Simulation summary

Crystal; Symmetry; Theory; Remark; Net magnetic moment [μB/atom]; experimental value
CrBr3; R-3; B3LYP; it relaxed far from the starting structure; 0.75; saturation moment per atom 0.769 μB (rhombohedral layered, single crystal, 2 K, SQUID magnetometry)
NaV2O4; C2/c; rev-vdW-DF2; -; 0.00; -
L21 Pd2HfIn; -; revTPSS; -; 0.00; -
marcasite-type CrSb2; -; PBE+D3; "D3 may have made this false; in its own antiferromagnetic order"; 0.00; CrSb2 (I4/mcm): saturation moment per atom 0.4 μB (saturation moment)
Cr5B3; I4/mcm; r²SCAN+D4; -; 0.00; -
monazite EuPO4; -; r²SCAN+D4; -; 1.00; -
Pb2(VO)3(SeO3)5; Pnma; r²SCAN+D4; in its own antiferromagnetic order; 0.00; -
Eu2ZnGe2OS6; P-421m; PBEsol; in its own antiferromagnetic order; 0.00; -